{"compound": "NaLuAg2Cl6", "space_group": "R3", "system": "at 6 GPa", "method": "RS-DDH", "calculated band gap [eV]": 5.14}
{"compound": "Al4ZrGeS10", "space_group": "Amm2", "system": "-1% biaxial strain in the (100) plane", "method": "MN12-SX", "calculated band gap [eV]": 1.22}
{"compound": "gamma-SeO₂", "system": "-3% biaxial strain in the (001) plane, other dimensions held", "method": "HSE06+D3(BJ)", "calculated band gap [eV]": 5.20}
{"compound": "Fe3Co3Pd4", "space_group": "P3m1", "method": "HSE12s", "calculated band gap [eV]": 0.00}
{"compound": "TiTe₂", "space_group": "P6₃mc", "system": "on the lattice of ZrTe2", "method": "mBEEF", "calculated band gap [eV]": 0.00, "measured": "unstrained TiTe2 (P-3m1): band gap 0 eV (metallic, no gap)"}
{"compound": "Ta₁₂RhAuSb₂", "space_group": "Pmm2", "system": "-0.8% biaxial strain in the (001) plane", "method": "DFT-HSE06", "calculated band gap [eV]": 0.00}
{"compound": "AgC₄N₃", "space_group": "Ima2", "system": "+1.6% biaxial strain in the (010) plane", "method": "LC-ωPBE", "calculated band gap [eV]": 10.06}
{"compound": "CaMn2P2", "space_group": "I4/mmm", "system": "spins ferromagnetic", "method": "DFT-PBEsol", "calculated band gap [eV]": 0.00}
{"compound": "C₅RuSe₅", "space_group": "C2/c", "system": "at 8 GPa", "method": "DFT-HSE06", "calculated band gap [eV]": 0.92}
{"compound": "CoCu2Al4", "space_group": "C2/m", "system": "+3% biaxial strain in the (001) plane, other dimensions held", "method": "HISS", "calculated band gap [eV]": 0.00}
{"compound": "Mn₃GeSn₂", "space_group": "P6/mmm", "system": "no spin", "method": "DFT-r2SCAN", "calculated band gap [eV]": 0.00}
{"compound": "Ga₂Al₂NP₃", "space_group": "P3m1", "system": "+1.5% uniaxial strain along [0001]", "method": "DFT-HSE06", "calculated band gap [eV]": 0.76}
{"compound": "Rb₃K₂LiAs₂", "space_group": "R3̄m", "method": "DFT-HSE06", "calculated band gap [eV]": 1.10}
{"compound": "ordered Hf₀.₅Ti₁.₅N", "space_group": "P4mm", "system": "+0.75% uniaxial strain along [001]", "method": "r²SCAN+SOC", "calculated band gap [eV]": 0.00}
{"compound": "TiNb2TaC4", "space_group": "P2/m", "method": "DFT (LDA)", "calculated band gap [eV]": 0.00}
{"compound": "Ti₃PtS₈", "space_group": "R3̄m", "system": "+1.5% biaxial strain in the (0001) plane", "method": "GW (G₀W₀@HSE06)", "calculated band gap [eV]": 1.17}